HSE06+D3 gives SnCd2Br6 (C2/m) a calculated energy band gap of 3.1 eV.
DFT-LDA gives NaKCsP (P-3m1) a calculated energy band gap of 0.6 eV.
rVV10 gives Mo2SSe2Te (C2/m) a calculated energy band gap of 0.4 eV.
HSE predicts that the SnNi2Sb (100) surface (Pbcm) (7.9 Å thick) has a calculated energy band gap of 0.0 eV.
HISS gives the CuAsTe3 (110) surface (Cmc2_1) (12.4 Å thick) a calculated energy band gap of 0.7 eV.
GGA-PBEsol predicts that Sn4Ni2Pd (R-3m) has a calculated energy band gap of 0.0 eV.
GGA-PBEsol gives In5NAsP2Sb (Pm) a calculated energy band gap of 0.0 eV.
HISS gives a 2D sheet of IrSF (P3m1) (number of layers: 4) a calculated energy band gap of 1.3 eV.
r2SCAN+rVV10 predicts that the Cu4Ag2Ni (11-20) surface (R3m) (6.6 Å thick) has a calculated energy band gap of 0.0 eV.
r²SCAN predicts that TiSc4N5 (I4/mmm) has a calculated energy band gap of 0.0 eV.
HSE gives the Bi4CuAu5 (110) surface (I4) (6.1 Å thick) a calculated energy band gap of 0.0 eV.
HSE predicts that a film, in (001) orientation, of MoTa (thickness ≈ 11 Å, indexed as {110} in the underlying cubic cell) has a calculated energy band gap of 0.0 eV.
HSE predicts that the (010) surface of NbW (Amm2) (9.6 Å film) has a calculated energy band gap of 0.0 eV.
mTASK predicts that CsIBr (Cm) has a calculated energy band gap of 2.7 eV.
GGA-PBEsol gives the PtNbGe (010) surface (Pnma) (7.9 Å thick) a calculated energy band gap of 0.0 eV. Measurements on bulk PtNbGe (Pnma) find a band gap of 0 eV (metallic, no gap).
DFT-LDA gives Ga3Ir3Fe3Ti2Hf (Imm2) a calculated energy band gap of 0.0 eV.